With vdW-DF3-opt2, we obtain for rhombohedral bismuth selenide a volume of 28.9 Å³/atom. When it is measured, the volume is 28.38 Å³/atom (diffraction).
With r2SCAN+rVV10, we obtain for the rubidium vanadium nitride RbVN2 (C2/c, No. 15) a volume of 18.0 Å³/atom.
Calculations on PdSbTe (P2_13, No. 198) with r2SCAN yield a volume of 24.1 Å³/atom. Experiment gives it a volume of 23.27 Å³/atom (diffraction).
With r2SCAN+U, we obtain for ferropseudobrookite (iron dititanate) a volume of 11.6 Å³/atom. Measurements on it find a volume of 11.62 Å³/atom (diffraction).
Calculations on intermetallic CaScMg7Sn (P4/nmm, No. 129) with r2SCAN yield a volume of 24.5 Å³/atom.
Calculations on ordered Cs0.5Rb0.5Si (C2/c, No. 15) with r2SCAN+rVV10 yield a volume of 36.2 Å³/atom.
With r2SCAN+rVV10, we obtain for CdIn6SnTe8Se4 (P1) a volume of 33.7 Å³/atom.
With r2SCAN, we obtain for intermetallic PaCo (Cmcm, No. 63) a volume of 18.3 Å³/atom.
With r2SCAN+rVV10, we obtain for the gallium tin selenide Ga4SnSe7 (Pc, No. 7) a volume of 26.4 Å³/atom. In the lab, it shows a volume of 26.25 Å³/atom (293 K, diffraction).
Calculations on Ni9Zn2Ga7 (P-31m) with r2SCAN yield a volume of 11.9 Å³/atom.
Calculations on intermetallic CaPtGa4 (Cmcm, No. 63) with r2SCAN yield a volume of 18.5 Å³/atom.
With r2SCAN, we obtain for the aluminum tantalum nitride Al3TaN4 (P6_3mc, No. 186) a volume of 10.5 Å³/atom.